With HSE, we obtain for a Se substitutional on Te in 2H-MoTe₂ (x_Se = 25%) a calculated widest gap near the Fermi level of 0.991 eV and a calculated gap between filled and empty levels of 0.991 eV. In experiments on undoped MoTe2 (2H, P63/mmc), the band gap is 1.0 eV (bulk, indirect). Calculations on a Pb substitutional on Na (site 1 of 2) in rhombohedral KNa₂SbCl₆ in R3, no. 146 (1 of 8 replaced) with TPSSh yield a calculated widest gap near the Fermi level of 3.449 eV, a net spin moment of the cell of 1 μB and a largest spin moment on one atom of 0.159 μB. With optPBE-vdW, we obtain for a neutral Al vacancy in monoclinic GaAlBN₃ in Cc, no. 9 (36-atom supercell) (remark: doubtful: the moment doesn't fit the electron count, so bands are partly filled on this k-mesh) a calculated widest gap near the Fermi level of 3.271 eV and a calculated gap between filled and empty levels of 0.000 eV. With HSE, we obtain for a Na substitutional on Ge (6-fold site) in spinel Ge₃N₄ (1 of 12 replaced) a calculated widest gap near the Fermi level of 0.760 eV, a calculated gap between filled and empty levels of 0.000 eV, a net spin moment of the cell of 3 μB and a largest spin moment on one atom of 0.402 μB. Calculations on a neutral O vacancy (site 5 of 5) in triclinic ZnMnSiO₅ in P1̄, no. 2 (32-atom supercell) with r2SCAN+rVV10 (remark: not the ground state) yield a calculated widest gap near the Fermi level of 0.787 eV and a calculated gap between filled and empty levels of 0.648 eV. With HSE, we obtain for a Sb substitutional on Pb (site 3 of 6) in monoclinic Pb₆SnSe₄Te₃ in Cm, no. 8 (1 of 18 replaced) a calculated widest gap near the Fermi level of 0.522 eV and a calculated gap between filled and empty levels of 0.000 eV. Calculations on a neutral Ag vacancy in tetragonal SrAg₂Te₂ in I4/mmm, no. 139 (25-atom supercell) with HSE yield a calculated widest gap near the Fermi level of 1.385 eV and a calculated gap between filled and empty levels of 0.000 eV. With DD-r2SCANH, we obtain for a C substitutional on O (site 5 of 5) in monoclinic Y₂GeO₅ in C2/c, no. 15 (1 of 20 replaced) a calculated widest gap near the Fermi level of 4.529 eV, a calculated gap between filled and empty levels of 4.529 eV, a net spin moment of the cell of 2 μB and a largest spin moment on one atom of 1.061 μB. Calculations on a neutral Br vacancy (site 1 of 2) in rhombohedral ordered K₀.₅Na₀.₅SrBr₃ in R3, no. 146 (30-atom supercell) with HSE yield a calculated widest gap near the Fermi level of 4.016 eV, a calculated gap between filled and empty levels of 0.616 eV, a net spin moment of the cell of 1 μB and a largest spin moment on one atom of 0.053 μB. Calculations on orthorhombic Al₃PAsSb in C222₁, no. 20 with GAM yield a calculated widest gap near the Fermi level of 1.529 eV and a calculated gap between filled and empty levels of 1.529 eV. Calculations on a free-standing 2D crystal of SrO₄Cl₂ with r²SCAN yield a calculated widest gap near the Fermi level of 3.385 eV and a calculated gap between filled and empty levels of 3.385 eV. Calculations on a neutral O interstitial in CdZnIn4O8 in C2/m (28-atom cell) with r²SCAN yield a calculated widest gap near the Fermi level of 0.803 eV and a calculated gap between filled and empty levels of 0.803 eV. Calculations on a vanadium substitutional on Si in sillimanite (Al₂SiO₅) (1 of 4 replaced) with HISS (remark: doubtful) yield a calculated widest gap near the Fermi level of 4.357 eV. As measured, undoped Al2SiO5 (Pnma) has a band gap of 9.1 eV (single crystal, XPS valence edge plus core-level electron energy loss onset). Calculations on an Ir substitutional on Sb in orthorhombic Y₃SbO₇ in Cmcm, no. 63 (1 of 4 replaced) with HSE yield a calculated widest gap near the Fermi level of 2.217 eV, a calculated gap between filled and empty levels of 1.781 eV, a net spin moment of the cell of 2 μB and a largest spin moment on one atom of 1.104 μB. With DD-r2SCANH, we obtain for a Se substitutional on S (site 6 of 8) in trigonal HfSn₂PtS₈ in P3m1, no. 156 (1 of 24 replaced) a calculated widest gap near the Fermi level of 1.689 eV and a calculated gap between filled and empty levels of 1.689 eV. With HSE, we obtain for trigonal Ba₂SrSb₂ in P3̄m1, no. 164 a calculated widest gap near the Fermi level of 0.786 eV and a calculated gap between filled and empty levels of 0.786 eV. Calculations on a Sn substitutional on Nb (6-fold site) in orthorhombic Ba₂Nb₂O₇ in Cmc2₁, no. 36 (1 of 8 replaced) with HSE yield a calculated widest gap near the Fermi level of 1.871 eV, a calculated gap between filled and empty levels of 1.871 eV, a net spin moment of the cell of 1 μB and a largest spin moment on one atom of 0.552 μB. Calculations on thortveitite-type In₂Si₂O₇ with rev-vdW-DF2 yield a calculated widest gap near the Fermi level of 2.960 eV and a calculated gap between filled and empty levels of 2.960 eV. With HISS, we obtain for Ba substituting for Sr in SrNbNO2 in P4mm (1 in 8) a calculated widest gap near the Fermi level of 3.823 eV and a calculated gap between filled and empty levels of 3.823 eV. Experiment gives undoped SrNbNO2 (perovskite, I4/mcm) a band gap of 1.8 eV (powder, UV-vis diffuse reflectance spectroscopy). Calculations on Pd substituting for Y in β-Y2Si2O7 in C2/m (1 in 6) with CAM-B3LYP (remark: doubtful) yield a calculated widest gap near the Fermi level of 5.697 eV. With HISS, we obtain for rhombohedral BaBiO₃ a calculated widest gap near the Fermi level of 1.552 eV and a calculated gap between filled and empty levels of 1.552 eV. With HSE, we obtain for rhombohedral Mg₁₄CoGe₁₃O₄₂ in R3, no. 146 (remark: doubtful) a calculated widest gap near the Fermi level of 3.023 eV. With GGA-PBEsol, we obtain for a neutral O vacancy (site 2 of 8) in monoclinic MgGeNb₂O₈ in Cm, no. 8 (36-atom supercell) a calculated widest gap near the Fermi level of 1.699 eV and a calculated gap between filled and empty levels of 1.699 eV. Calculations on a Ca substitutional on Mo in monoclinic BaMoO₄ in C2/c, no. 15 (1 of 4 replaced) with GGA-PBEsol yield a calculated widest gap near the Fermi level of 1.967 eV and a calculated gap between filled and empty levels of 0.130 eV. Experimentally, BaMoO4 (I41/a) has an optical gap of 4.43 eV (at an unstated temperature, by optical absorption, on a single crystal). With HSE, we obtain for monoclinic Tl₂PbHfSe₄ in C2/c, no. 15 a calculated widest gap near the Fermi level of 1.132 eV and a calculated gap between filled and empty levels of 1.132 eV. Calculations on cubic MgZrRhAl in F4̄3m, no. 216 with PBEsol+D3(BJ)-ATM yield a calculated widest gap near the Fermi level of 0.646 eV and a calculated gap between filled and empty levels of 0.646 eV. Calculations on a Mn substitutional on Pb (site 2 of 2) in orthorhombic Pb₃O₄ in Pbam, no. 55 (1 of 12 replaced) with GGA-PBEsol (remark: doubtful: the moment doesn't fit the electron count, so bands are partly filled on this k-mesh) yield a calculated widest gap near the Fermi level of 0.454 eV and a calculated gap between filled and empty levels of 0.000 eV. Experiment gives undoped Pb3O4 (red lead, P42/mbc) a band gap of 2.14 eV. Calculations on a W substitutional on Bi in eulytite (Bi₄Si₃O₁₂) (1 of 8 replaced) with GGA-PBEsol yield a calculated widest gap near the Fermi level of 2.386 eV and a calculated gap between filled and empty levels of 1.112 eV. In the lab, undoped Bi4Si3O12 (I-43d) shows an optical gap of 4.35 eV (single crystal, transmission cut-off wavelength). Calculations on a P substitutional on Se in tetragonal ordered CdS₀.₅Se₀.₅ in P4̄m2, no. 115 (1 of 8 replaced) with r²SCAN yield a calculated widest gap near the Fermi level of 0.999 eV and a calculated gap between filled and empty levels of 0.000 eV. With GW (G₀W₀@r2SCAN), we obtain for a neutral In-on-Al antisite defect in orthorhombic ordered In₀.₇₅Al₀.₂₅P₀.₅Sb₀.₅ in Fmm2, no. 42 (32-atom supercell) a calculated widest gap near the Fermi level of 0.616 eV and a calculated gap between filled and empty levels of 0.616 eV. With BEEF-vdW, we obtain for Cs substituting for Fr in Fr2Pd3Te4 in Fmmm (1 in 8) a calculated widest gap near the Fermi level of 0.689 eV and a calculated gap between filled and empty levels of 0.689 eV. Calculations on Li substituting for Si in SiO2 in I-42d (12.5% Li) with r2SCANh yield a calculated widest gap near the Fermi level of 4.601 eV, a net spin moment of the cell of 3 μB and a largest spin moment on one atom of 0.570 μB. In the lab, undoped SiO2 (amorphous, fused silica) shows a band gap of 9.0 eV (298 K).